Simulation summary

RhRuBa$_2$Ge$_2$ (space group P$\bar{4}$m2, No. 115), +0.5% [100] uniaxial strain by PBEsol => density of states within about 0.2 eV of the Fermi energy 0.591 states/eV per atom, energy difference ΔE with respect to the unstrained lattice 0.184 meV per atom, axial stress under uniaxial loading (tensile positive) 0.482 GPa
IrPt3Rh4 (space group R-3m), at 1.5 GPa by HSE06 (remark: without LO-TO splitting) => top zone-centre optical mode 242 cm-1
Cu$_2$Au (space group Immm, No. 71) by r²SCAN => nearest-neighbor distance averaged over all atoms 2.602 Å, lattice parameter a 2.746 Å, b lattice parameter 3.564 Å, mean distance d$_{avg}$ of the 12 nearest atoms from the Cu site 2.676 Å
Cd$_3$Se$_2$Te (space group P3m1, No. 156), (0001) biaxial strain, ε = +1.5% by bond-order (force field) => energy difference ΔE with respect to the unstrained lattice 3.299 meV per atom, average of the two in-plane principal stresses (tension taken as positive) 1.129 GPa
Al$_6$Ga$_3$ZrHf$_2$ (space group Fmmm, No. 69) by r²SCAN (remark: without LO-TO splitting) => top zone-centre optical mode 341 cm-1
AgMg$_3$Ca$_2$ (space group R$\bar{3}$m, No. 166) by r²SCAN => direction-averaged Drude plasma frequency 5.516 eV, intraband plasma frequency ω$_p$ (E ∥ ab) 5.567 eV, c-axis Drude plasma frequency 5.412 eV, orientation-averaged ρλ product 13.34 10⁻¹⁶ Ω m², ab-plane ρ × λ 12.85 10⁻¹⁶ Ω m², c-axis resistivity–mean free path product 14.45 10⁻¹⁶ Ω m²
CdZnBe$_2$Te$_4$ (space group Pm, No. 6) by r²SCAN+D3(BJ)-ATM => electron effective mass 0.39 m_0
AlNiCoNb (space group F$\bar{4}$3m, No. 216), pressure: 1.5 GPa by SevenNet-l3i5 (machine-learned potential) (remark: without LO-TO splitting) => top zone-centre optical mode 242 cm-1
Li3NbO4 (space group I4/mmm), at 3 GPa by r²SCAN => volume per atom 8.7 Å³/atom [lab value: Li3NbO4 (C2/m) at ambient pressure: volume 9.48 Å³/atom (300 K, diffraction)]
Mo$_3$V$_2$Hf (space group Cmmm, No. 65) by HSE06 => density of states within about 0.2 eV of the Fermi energy 0.836 states/eV per atom
TiZrNi$_2$O$_6$ (space group R3, No. 146) by PBEsol => longitudinal acoustic velocity (polycrystalline average) 7.029 km/s, v$_t$ (polycrystal) 3.532 km/s, Debye temperature from elastic wave velocities 540.2 K
MgTa$_3$ (space group P4/mmm, No. 123) by HSE06 => elastic tensor component C$_{13}$ 80.36 GPa, elastic tensor component C$_{33}$ 130.4 GPa, elastic tensor component C$_{44}$ 75.94 GPa, VRH Poisson's ratio 0.259, longitudinal acoustic velocity (polycrystalline average) 3.985 km/s, v$_t$ (polycrystal) 2.272 km/s
CuAu-I-type MnIr by PBEsol+SOC => total magnetic moment per atom 0.00 μB per atom
Sn$_2$MoSc$_3$N$_2$ (space group P3m1, No. 156) by PBEsol+DMFT => computed band gap 0.00 eV
CaSnS3 (space group R-3c) by SevenNet-0 (machine-learned potential) => volume per atom 23.7 Å³/atom
VZrS$_4$ (space group Cm, No. 8), using the ZrMoS$_4$ cell parameters by LDA => total magnetic moment per atom 0.17 μB per atom
MgV2O6 (space group C2/m) by HSE06 => computed band gap 4.04 eV
α-AuO$_2$F$_6$ by r²SCAN+D3(BJ) => volume per atom 13.1 Å³/atom [lab value: volume 13.27 Å³/atom (diffraction)]
Ga$_3$Ni$_2$Co (space group P4/mmm, No. 123) by AM05 => density of states within about 0.2 eV of the Fermi energy 0.557 states/eV per atom, polycrystalline shear modulus in the Voigt-Reuss-Hill approximation 56.36 GPa, E$_{Hill}$ 153.5 GPa, elastic tensor component C$_{11}$ 219.2 GPa, elastic tensor component C$_{12}$ 167.1 GPa, elastic tensor component C$_{13}$ 172.4 GPa
In$_5$P$_2$Sb$_3$ (space group I$\bar{4}$m2, No. 119) by PBEsol => elastic tensor component C$_{44}$ 29.95 GPa, VRH Poisson's ratio 0.298, empirically predicted hardness H$_V$ 3.540 GPa, longitudinal acoustic velocity (polycrystalline average) 3.879 km/s, v$_t$ (polycrystal) 2.080 km/s, Debye temperature from elastic wave velocities 220.9 K
Cd$_6$SSe$_4$Te (space group P3m1, No. 156) by r²SCAN+rVV10 => computed minimum vertical band gap 0.419 eV
GaSc$_3$O (space group Pm$\bar{3}$m, No. 221) by PBEsol (remark: without LO-TO splitting) => top zone-centre optical mode 532 cm-1
ZnMgSr (space group P4/nmm, No. 129) by WC => density of states within about 0.2 eV of the Fermi energy 0.692 states/eV per atom
FeZnP$_2$O$_7$ (space group P1, No. 1) by r²SCANh => maximum atom-resolved spin moment 3.696 Bohr magnetons